First-principles data

formula; space group; system; functional; remark; result; lab value
hexagonal BN; P-6m2, No. 187; two-dimensional crystal, 2 layers; rev-vdW-DF2; doubtful; ionization energy 6.04 eV; -
rutile TiO2; P42/mnm; (001) surface, 4.5 Å film; PW91; -; ionization energy 5.49 eV; ionisation energy = 7.57 eV (single crystal, (001) face, UPS work function plus XPS valence-band edge)
In2SbBi; -; Sn_Bi defect (site 2 of 3) in a sheet, 1 in 6; LDA; doubtful; density of states within about 0.4 eV of the Fermi level 0.357 states/eV per atom; -
orthorhombic TiSr2O4; Fmmm, No. 69; neutral v_Ti defect, under -2% of biaxial strain in the (110) plane (on the ordered crystal's own axes), 35-atom cell; PBEsol+U; -; "net spin moment of the cell 4 μB; largest spin moment on one atom 0.651 μB"; -
monoclinic GaScO3; C2/m, No. 12; -; GGA-PBEsol; -; "lowest optical phonon at the zone centre (negative if imaginary) 88.54 cm⁻¹; mean electronic relative permittivity 4.179; long-wavelength refractive index (mean over directions) 2.044"; -
Pb5S4Se; C2/m; neutral Pb vacancy (next to 5 S and 1 Se), 30-atom cell, from the pure elements; r²SCAN; doubtful: it includes the strain energy of another functional's geometry; formation energy 2.41 eV; -
(110) chalcopyrite TlCuSe2 surface; -; 6.2 Å film; HSE; -; ionization energy 5.47 eV; -
(001) monoclinic Al5Ag surface; P2/m, No. 10; 13.9 Å film; r²SCAN; -; density of states within about 0.2 eV of the Fermi level 0.405 states/eV per atom; -
monoclinic Ga2Al4As3I3; Cm, No. 8; -; PBEsol+D3(BJ); doubtful: it includes the strain energy of another functional's geometry; formation energy -0.18 eV per atom; -
RuPd2NiGe2; P-4m2; -; GGA-PBEsol; -; "elastic constant C33 302.5 GPa; elastic constant C44 36.93 GPa"; -
(100) MnP-type IrSi surface; Pnma, No. 62; 11.1 Å film; GGA-PBEsol; -; work function 5.05 eV; IrSi (Pnma): work function = 5.08 eV (photoemission in UHV)
Ge3Si2C3; P3m1; neutral Ge vacancy (site 2 of 3), 32-atom cell; GFN1-xTB (tight binding); -; density of states within about 0.4 eV of the Fermi level 0.175 states/eV per atom; -